Calculated properties

Within r2SCAN meta-GGA, tetragonal AgNb [P4/nmm] is found to have a cell volume per atom of 18 Å3/atom.
rhombohedral Ba4N2HCl [R-3m] was studied in DFT (PBEsol), where its cell volume per atom equals 25 Å3/atom.
cubic SrSiF6 [Fm-3m] was studied in r2SCAN meta-GGA, where its cell volume per atom equals 17 Å3/atom.
Ag2GeS3 [Cmc21] was studied in MACE-MPA-0 (machine-learned potential), where its cell volume per atom equals 23 Å3/atom. Experiment gives Ag2GeS3 (Cmc21) a volume of 22.06 Å³/atom (diffraction).
Hf2Sn2O [P-3m1] was studied in r2SCAN meta-GGA, where its cell volume per atom equals 20 Å3/atom.
Sr2AgAuO4 [C2/m] was studied in MS0, where its cell volume per atom equals 16 Å3/atom.
Within PET-OMAD-S (machine-learned potential), rhombohedral Ni3C is found to have a cell volume per atom of 9 Å3/atom.
Within r2SCAN meta-GGA, NbAg2 [P6/mmm] (at 12 GPa) is found to have a cell volume per atom of 16 Å3/atom.
Within DFT (PBEsol), trigonal LiRbGeF6 [P312] is found to have a cell volume per atom of 16 Å3/atom.
Within DFT (PBEsol), orthorhombic RhTi [Cmcm] is found to have a cell volume per atom of 14 Å3/atom. As measured, RhTi (P4/mmm) has a volume of 14.60 Å³/atom (diffraction).
Within DFT (PBEsol), Ti2InC [P63/mmc] (+3.6% biaxial strain in the (10-10) plane) is found to have a cell volume per atom of 16 Å3/atom.
Within MACE-MPA-0 (machine-learned potential), beta-Li3Sb is found to have a cell volume per atom of 18 Å3/atom. As measured, it has a volume of 17.64 Å³/atom (diffraction).